DFT results

Crystal, Space group, System, experimental value, Functional, Cell volume per atom [Å³ per atom]
NiCoGeSi, P2₁, -, -, WC, 11.6
Ag₂₃Eu₆P, Fm-3m, -, -, PBE+U, 22.0
SnZnBeGeP₄, I-4, -, -, SevenNet-0+D3(BJ) (machine-learned potential), 19.4
Mg2ZnO3, Pmmm, at 6 GPa, -, vdW-DF-C09, 9.3
InGa₅N₆, P3m1, -0.5% biaxial strain in the (0001) plane, -, GFN1-xTB (tight binding), 13.5
beta-AlCo, -, -, -, GGA-PBE, 11.6
BiSbSTe2, R3m, +2% biaxial strain in the (0001) plane, -, PBE+D3(BJ), 29.9
WSTe, R3m, -, -, PBE+D3(BJ), 20.3
SiGe, Imm2, -1% biaxial strain in the (001) plane, -, GGA-PBE, 23.1
K2CdCoF6, C2, -, -, PBE+U, 15.9
NbTaY₂O₈, C2, +1.2% uniaxial strain along [100], -, MACE-MPA-0 (machine-learned potential), 12.8
rock-salt HfN, Fm-3m, -, volume = 11.53 Å³/atom (diffraction), DFT-LDA, 11.1